Benchmark for Na3CdSbSe4 (P21/c)

Volume
- lab: 26.24 Å³/atom (293 K, diffraction)
- calculated, r²SCAN+rVV10: 25.63 Å³/atom